DFT results

H-phase CSTi2 by DFT-r2SCAN => ρ 4.66 g/cc, formation energy ΔEcp relative to the most competing phases -55 meV/atom, cohesive energy 6.41 eV atom⁻¹, density of states at the Fermi level 0.24 per eV per atom [experiment: density = 4.62 g/cm³ (211 MAX phase)]
LaCoO3 (Imma) by r2SCAN+U => largest atomic magnetic moment 2.95 μB
Co2Fe3Lu (P6/mmm, no. 191) by DFT-PBE => formation energy from the elements -0.1 eV atom⁻¹
CdCs2O2 (I4/mmm, no. 139) by DFT-PBE => volume 30 A^3/atom
NiO2Rb (Pna21, no. 33) by r2SCAN+U => ρ 4.51 g/cc, formation energy ΔEcp relative to the most competing phases 64 meV/atom
T2-MgAl2C2 (P-3m1) by r2SCAN, on the structure from r2SCANh => high-frequency dielectric constant calculated with r2SCAN 7.25
VW9 (I4/mmm, no. 139) by DFT-r2SCAN => volume 16 A^3/atom
Fe2Se3 (Pmmn, no. 59) by DFT-r2SCAN => volume 25 A^3/atom
K2Se2Zn (Ibam, no. 72) by r2SCAN+rVV10 => formation energy from the elements -1.2 eV atom⁻¹
LuMg3 (P3m1) by DFT-r2SCAN => ρ 4.23 g/cc, formation energy ΔEcp relative to the most competing phases 11 meV/atom, cohesive energy 2.39 eV atom⁻¹, density of states at the Fermi level 0.59 per eV per atom
Cs2O7PbTa2 (R-3m, no. 166) by DD-r2SCANH with spin-orbit coupling => theoretical energy gap 6.3 eV
Li2Nb3O10Sr2 (I4/mmm, no. 139) by DFT-r2SCAN => formation energy from the elements -3.0 eV atom⁻¹
AlAu2CrO4 (R-3m, no. 166) by r2SCAN+U => volume 12 A^3/atom
Ba3MnS5 (P63/m) by DFT-r2SCAN => largest atomic magnetic moment 4.36 μB, saturation magnetization 0.00 T, energy advantage of parallel spin alignment over the best alternative arrangement -70 meV per magnetic atom
FeO4S (Pnma, no. 62) by r2SCAN+U+rVV10 => formation energy from the elements -1.6 eV atom⁻¹ [experiment: FeO4S (phase not stated): formation enthalpy = -928.4 kJ/mol, or -1.604 eV/atom (298 K)]
orthorhombic SnTi3 by DFT-r2SCAN => shear modulus 53 GPa, Young's modulus 137 GPa
LiThRhSn (F-43m) by DFT-r2SCAN => net magnetization 0.0 μ_B/atom
CRhTh (P42/mmc, no. 131) by DFT-r2SCAN => net magnetization 0.0 μ_B/atom
K2LiCuO2 (Fmmm) by DFT-r2SCAN => ρ 2.54 g/cc, formation energy ΔEcp relative to the most competing phases 50 meV/atom, cohesive energy 3.46 eV atom⁻¹
O3RbV (Pbcm, no. 57) by r2SCAN+rVV10 => bulk modulus 34 GPa [experiment: bulk modulus = 42.9 GPa (single crystal, isothermal, linear P-V fit, single-crystal XRD)]
FSeTl3 (R3c, no. 161) by DFT-r2SCAN => ρ 8.24 g/cc, cohesive energy 2.88 eV atom⁻¹
NaVCl3 (Pnma) by r2SCAN+rVV10 => net magnetization 0.0 μ_B/atom
Mo2NbO6 (Pc, no. 7) by r2SCAN+U => volume 12 A^3/atom
BiISe (Pnma, no. 62) by DFT-HSE06 => theoretical direct band gap 2.19 eV [experiment: BiISe (Pnma): smallest direct gap = 1.39 eV (film, room-temperature photoluminescence peak)]